formula & symmetry & case & functional & remark & result & measured \\
\hline
Pb$_{2}$CaTe$_{3}$ & I4/mmm, tetragonal & - & r2SCAN & - & mean atomic volume 34.3 Å3/atom & - \\
C$_{2}$H$_{6}$Hg & P2$_{1}$/c, monoclinic & 1.5 GPa & rev-vdW-DF2 & - & hole eff. mass (directional harmonic avg.) 1.674 mₑ & - \\
Zn$_{3}$Cd$_{3}$S$_{2}$Te$_{4}$ & P3m1, trigonal & - & Stillinger-Weber (force field) & - & softest optical mode frequency at q = 0 (negative if unstable) 30.63 1/cm & - \\
Cs$_{6}$OSe$_{2}$ & P$\bar{3}$m1, trigonal & 0.5 GPa & RS-DDH & - & calculated energy band gap 3.39 eV & - \\
InF$_{3}$ & R$\bar{3}$c, rhombohedral & -2% equibiaxial strain in (0001) & r2SCAN & doubtful: the pseudopotential, basis or grid may have caused an error & strain-induced change in total energy 1.832 meV/atom; mean in-plane stress σ$_{∥}$ (positive = tensile) -0.518 GPa & - \\
Ir$_{3}$Mo & P6$_{3}$/mmc, hexagonal & - & MACE-MPA-0 (machine-learned potential) & - & mean atomic volume 14.5 Å3/atom & volume 14.29 Å³/atom (diffraction) \\
Mo2Co & I4/mcm & - & HSEsol & - & N(E) within ~0.2 eV of E$_{F}$ 0.760 states/eV per atom & - \\
Bi$_{3}$S$_{3}$O$_{2}$ & I4/mmm, tetragonal & 4 GPa & GW (G0W0@HSE06) & - & calculated E$_{g}$ (direct) 0.806 eV & - \\
Sc4In3N7 & I4/mmm & I4/mmm order with 19% unlike pairs & PBEsol & - & mean atomic volume 11.8 Å3/atom & - \\
Cd$_{3}$Mg$_{2}$S$_{3}$Se$_{2}$ & Imm2, orthorhombic & under uniaxial strain of +1% in the [001] direction, other dimensions fixed & TASK & - & calculated E$_{g}$ (direct) 2.905 eV & - \\
CoRhSr$_{2}$Si$_{2}$ & P$\bar{4}$m2, tetragonal & (001) in-plane biaxial strain of +3.6%, no out-of-plane cell relaxation & r2SCAN & - & mean NN distance 2.667 Å; shortest center-to-vertex distance in the Sr coordination polyhedron 3.286 Å; longest Sr bond length in the first coordination shell 3.358 Å & - \\
SnRh$_{4}$Y$_{2}$Mg$_{2}$Si$_{3}$ & P1, triclinic & - & r2SCAN & - & calculated energy band gap 0.00 eV & - \\
MgBa$_{5}$ & C2/m, monoclinic & - & HSE06 & - & heat of formation 0.01 eV atom⁻¹ & - \\
GaP & Pa$\bar{3}$, cubic & - & r2SCAN & - & ν$_{H}$ 0.188; calculated Vickers hardness (empirical relation) 9.776 GPa; speed of sound (longitudinal, polycrystalline) 6.133 km/s; polycrystalline transverse sound velocity 3.803 km/s; θ$_{D}$ from elastic constants 470.5 K & GaP (F-43m): longitudinal speed of sound 6.32 km/s (298 K), transverse speed of sound 3.75 km/s; GaP (sphalerite, F-43m): Debye temperature 446 K; GaP (zincblende, F-43m): Poisson's ratio 0.307, Knoop hardness 964 kgf/mm² \\
CuCoNb$_{2}$ & I4/mmm, tetragonal & under uniaxial strain of +3% in the [110] direction, other dimensions fixed & MACE-MPA-0 (machine-learned potential) & - & strain-induced change in total energy 9.794 meV/atom; uniaxial stress σ (positive in tension) 6.627 GPa & - \\
VTaZr$_{2}$Ge$_{2}$ & Immm, orthorhombic & - & HSEsol+SOC & - & calculated energy band gap 0.00 eV & - \\